DFT results

Crystal & Space group & Case & Theory & Result & observed \\
\hline
Y3Bi2Te3 & P4/nmm & - & r2SCAN+rVV10 & E$_{form}$ -1.31 eV atom⁻¹ & - \\
TiTa4N6 & P6322 & - & PBEsol & E$_{form}$ -1.45 eV atom⁻¹ & - \\
rhombohedral Tc$_3$Mo$_3$NaTe$_3$Se$_3$S$_2$ & R3 & carriers: holes, per-atom: 0.1 & PBEsol & superconducting transition temperature at a doping of 0.1 holes per atom 33.2 K; superconducting critical temperature T$_c$ at a hole doping of 0.1 per atom (anisotropic theory) 31.4 K; electron-phonon coupling strength at a hole concentration of 0.1 per atom 3.48; ħω_log at a doping level of 0.1 holes per atom 9.9 meV & - \\
rhombohedral LiRbSi$_2$Te$_3$ & R3c & - & HSE06 & theoretical E$_g$ (direct) 2.01 eV; theoretical E$_g$^SOC 1.83 eV & - \\
ScInSeS & R3m & - & HSE06+D3 & mean atomic volume 22.8 Å^3/atom & - \\
tetragonal SnGa$_4$Sb$_2$Se & I$\bar{4}$2m & - & r2SCAN's bands fitted to HSE06's (with spin-orbit coupling) & HSE06 band gap of the underlying bands, including spin–orbit coupling 0.59 eV & - \\
triclinic SnNH$_3$ICl & P1 & - & rev-vdW-DF2 & E$_{form}$ -0.58 eV atom⁻¹ & - \\
orthorhombic LuYMgS$_4$ (lutetium yttrium magnesium sulfide) & Imma & - & r2SCAN & E$_{form}$ -2.17 eV atom⁻¹ & - \\
MnPd7 & P-6m2 & - & r2SCAN & net magnetization 0.81 μ_B/atom & - \\
Co3Mn5O9 & P21 & temperature: 300 & Boltzmann equation in r2SCAN+U & average frequency-normalised phonon broadening at 300 K from r2SCAN+U Boltzmann transport calculations 2.63 %; coherence fraction κ$_C$/κ$_L$ at 300 K (r2SCAN+U, BTE) 19.78 % & - \\
Cu$_8$ZnCoTa$_6$O$_{24}$ & P1 & - & r2SCAN+U & density ρ 8.03 g cm⁻³; energy relative to competing phases 71 meV/atom & - \\
rhombohedral Bi$_3$Se$_4$ (bismuth selenide) & R$\bar{3}$m & - & r2SCAN & spectral bandwidth of optical hyperbolicity 0.00 eV; chroma in the L*a*b* color space 6; color coordinate L* 80; colour coordinate a* -2; b* -6; lowest plasma energy E$_p$ over electric-field directions 2.25 eV & - \\
triclinic NaMo$_2$O$_4$ (sodium molybdenum oxide) & P$\bar{1}$ & temperature: 900, bands: hse06, carriers: electrons, doping: 19 & AMSET without the carriers' screening of phonons (r2SCAN's bands fitted to HSE06's, with spin-orbit coupling) & S (AMSET, n$_e$ = 10¹⁹ cm⁻³, T = 900 K) -385 μV/K; (S²σ)_max (n-type, T = 900 K, AMSET) 7.0 μW/(cm K²); AMSET-calculated best-axis power factor (PF) at 900 K, maximized over electron concentration 20.6 μW/(cm K²); ratio of the maximum n-type power factor along the best axis to the worst-axis power factor at the same carrier concentration (AMSET, 900 K) 1000; zT_max (n-type, 900 K, assumed κ$_{lat}$) 0.54 & - \\
Ba2Pd & P42/mnm & (100) surface & PBEsol & E$_{surf}$ 0.55 J/m^2 & - \\
orthorhombic CrLu$_2$SbO$_7$ & Imma & temperature: 300 & Boltzmann equation in r2SCAN+U & mean fractional phonon linewidth ⟨Γ/ω⟩ at T = 300 K from r²SCAN+U 5.1 %; coherence fraction κ$_C$/κ$_L$ at 300 K (r2SCAN+U, BTE) 27.54 % & - \\
monoclinic La$_2$BiV$_3$O$_{12}$ (lanthanum bismuth vanadium oxide) & C2/c & - & r2SCAN & rigidity modulus 46.5 GPa; Young's modulus 125 GPa & - \\
monoclinic RbTiO$_{10}$N$_3$ & P2$_1$ & - & at 0 K, r2SCAN+rVV10 & largest linear electro-optic coefficient at constant strain 35.08 pm/V; maximum clamped electro-optic figure of merit n³r 161.5 pm/V; maximum clamped electro-optic figure of merit n³r/ε (ε along the field) 18.98 pm/V & - \\
orthorhombic AuCsSiP$_2$ & Cmme & - & r2SCAN & E$_{form}$ -0.52 eV atom⁻¹ & - \\
orthorhombic PdGeSe(010) slab & Pca2$_1$ & - & r2SCAN+rVV10 & E$_{surf}$ 0.76 J/m^2 & - \\
tetragonal intermetallic Pr$_8$YGa & P4/mmm & - & r2SCAN & E$_{form}$ -0.12 eV atom⁻¹ & - \\
monoclinic ScTi$_5$N$_6$ (scandium titanium nitride) & C2/m & - & r2SCAN & E$_{form}$ -1.98 eV atom⁻¹ & - \\
Li6Cd5SnSb4 & I-4 & - & HSE06 & theoretical energy gap 0.00 eV & - \\
alpha-krypton difluoride & - & - & r2SCAN+rVV10 & rigidity modulus 9 GPa; Young's modulus 23 GPa & - \\
orthorhombic Ca$_2$TcC$_2$ (calcium technetium carbide) & Pnma & (112) face & PBEsol & electron work function 2.99 eV & - \\
spinel magnesium scandium sulfide & - & - & HSE06 & theoretical energy gap 2.61 eV & band gap 3.0 eV (powder, 300 K, optical) \\
orthorhombic Fe$_5$Si$_3$ (iron silicide) & Cmmm & - & revTPSS & net magnetization 0.50 μ_B/atom & Fe5Si3 (D8_8 (Mn5Si3 type), P63/mcm): saturation moment per atom 0.606 μB (0 K) \\
orthorhombic Al$_2$SiCN$_2$ & Cmc2$_1$ & - & r2SCAN & theoretical energy gap 3.91 eV & - \\
hexagonal W$_5$B$_2$C$_4$(10$\bar{1}$0) slab & P6$_3$/mmc & - & r2SCAN & E$_{surf}$ 3.76 J/m^2 & - \\
orthorhombic Ca$_3$PdO$_4$ (calcium palladium oxide) & Cmce & - & the Bethe-Salpeter equation (on r2SCAN's bands) & E$_b$^BSE (lowest singlet exciton) 1.079 eV; energy of the first bright exciton relative to the lowest singlet exciton 656 meV; E(first non-dark singlet) − E(S$_1$) 656 meV; total oscillator strength of the first bright excitonic transition 2.42 per nm³; oscillator strength of the first bright exciton along its strongest polarization direction 7.2 per nm³; singlet–triplet exchange splitting of the lowest exciton 416.6 meV & - \\
tetragonal Ga$_4$NiCu$_9$Li$_2$S$_{16}$ & P$\bar{4}$2m & - & r2SCAN & net magnetization 0.00 μ_B/atom & - \\
LiCaN & Pnma & temperature: 300 & Boltzmann equation in PET-MAD, on a structure that the potential relaxed and DFT didn't & relative coherence contribution to the lattice thermal conductivity at 300 K (BTE, machine-learned potential) 4.50 %; relative weight of the four-phonon channel in the scattering of phonons that carry heat, from MLIP-based Boltzmann transport at 300 K 3.9 %; Λ$_{50}$ at 300 K (phonon BTE, MLIP) 22.0 nm; lattice thermal conductivity along the a axis at 300 K from the Boltzmann transport equation with a machine learning interatomic potential 7.80 W/m-K; phononic thermal conductivity κ$_{ph}$ parallel to the crystallographic b axis at 300 K from the BTE with a machine learning potential (MLP) 11.73 W/m-K; κ$_L$,c(300 K) from MLIP + phonon BTE 6.58 W/m-K & - \\
triclinic CsLaIn$_4$I$_8$ (cesium lanthanum indium iodide) & P1 & - & DD-RSH-CAM with spin-orbit coupling & theoretical energy gap 3.03 eV & - \\